{"compound": "Zr₂N₂Po", "space_group": "P6₃/mmc", "method": "r²SCAN", "modulus of elasticity in shear [GPa]": 59, "Young's modulus (Y) [GPa]": 154}
{"compound": "C14 Laves phase Li₂Ca", "method": "vdW-DF-cx", "E_f [eV atom⁻¹]": -0.02, "experimental value": "formation enthalpy = -8.1 kJ/mol (by solution calorimetry)"}
{"compound": "RuSb₂O₆", "space_group": "P4₂/mnm", "method": "r2SCAN+DMFT at 600 K", "remark": "with mostly assumed scattering", "paramagnetic-state electron thermal conductivity at 600 K from dynamical mean-field theory [W/m·K]": 2.1, "DMFT power factor in the paramagnetic state at 600 K [μW/(cm K²)]": 15.2}
{"compound": "Ca₂CoIn₈", "space_group": "P4/mmm", "system": "(001) slab", "method": "r²SCAN", "surface energy [J m-2]": 0.63}
{"compound": "BaSm₂CoO₅", "space_group": "Imm2", "method": "HSE06", "remark": "4f levels left out", "calculated energy gap [eV]": 3.18}
{"compound": "In₂V₂O₇", "space_group": "C2/m", "method": "r²SCAN", "remark": "without LO-TO splitting", "highest optical phonon frequency at Γ [1/cm]": 788}
{"compound": "Sr₂MnSbO₆", "space_group": "I4/m", "system": "temperature: 300", "method": "HSE06", "τ_4ph⁻¹/τ_tot⁻¹ for heat-carrying phonons at T = 300 K (HSE06, Boltzmann equation) [%]": 12.6, "phonon mean-free-path at a normalised accumulated thermal conductivity of 0.5 at 300 K (Peierls–Boltzmann equation, HSE06) [nm]": 14.2}
{"compound": "CuHg2AlS4", "space_group": "I-42m", "method": "r2SCAN+rVV10", "density [g cm⁻³]": 5.96, "energy above the lowest-energy combination of other phases [meV/atom]": 35, "cohesive energy per atom [eV atom⁻¹]": 3.28}
{"compound": "Pd₂Au₃In₃", "space_group": "Pbam", "method": "r2SCAN+rVV10", "bulk modulus B_0 [GPa]": 134}
{"compound": "BaCeN₂", "space_group": "P6₃/mmc", "method": "r2SCAN+rVV10", "bulk modulus B_0 [GPa]": 117}
{"compound": "CaFe2O4-type CaCo₂O₄", "method": "r2SCAN+rVV10", "volume per atom [Å^3/atom]": 9.2}
{"compound": "Li3Ca2SbO6", "space_group": "Fddd", "method": "r²SCAN", "volume per atom [Å^3/atom]": 11.7}